MnSi<sub>2</sub>, thin (001)-oriented layer, about 15 Å thick
functional: HSEsol
calculated VBM–CBM gap: 0.00 eV

TiZn in P4/mmm, (101) surface, 18.0 Å film
functional: HSE06
calculated VBM–CBM gap: 0.00 eV

TlLi<sub>2</sub>AsSe<sub>4</sub> in I-42m
functional: SCAN0
calculated VBM–CBM gap: 2.68 eV

scheelite-type MoBaO<sub>4</sub> in I4<sub>1</sub>/a, (001) surface plane, 9.5 Å film
functional: HISS
calculated VBM–CBM gap: 6.36 eV
experiment: bulk MoBaO4 (scheelite, I41/a): optical gap 4.3 eV (powder, solid-state synthesis at 900 C, crystallite size 154 nm, UV-Vis absorption)

Te2O3ClF in P1
functional: rev-vdW-DF2
calculated VBM–CBM gap: 2.58 eV

ScYGe<sub>2</sub> in Pmc2<sub>1</sub>, (010) surface plane, 16.7 Å film
functional: rMS-RPBEl
calculated VBM–CBM gap: 0.00 eV

ordered In<sub>0.5</sub>Al<sub>0.5</sub>As<sub>0.25</sub>Sb<sub>0.75</sub> in P1, (010) surface plane, 8.8 Å film
functional: HSE12s
calculated VBM–CBM gap: 1.33 eV

TiS<sub>3</sub> in Cmcm
functional: vdW-DF-cx
remark: doubtful: the gap is so narrow that the bands may be crossed or inverted
calculated VBM–CBM gap: 0.13 eV
experiment: TiS3 (P21/m): band gap 1.07 eV (optical absorption)

Zn<sub>4</sub>RhIrSi<sub>2</sub>, thin (11-20)-oriented layer, about 8 Å thick, with Ru for the outermost Ir
functional: HSE06
calculated VBM–CBM gap: 0.00 eV

Fe5PtPdNi3 in P4mm, (110) surface, 3.7 Å film
functional: PBEsol
calculated VBM–CBM gap: 0.00 eV

ordered PbSnS<sub>1.5</sub>Se<sub>0.5</sub> in P4mm, (110) surface plane, 11.7 Å film
functional: LDA
calculated VBM–CBM gap: 1.14 eV

PdGa3 in Cmcm, (100) surface, 6.8 Å film
functional: HSE06
calculated VBM–CBM gap: 0.00 eV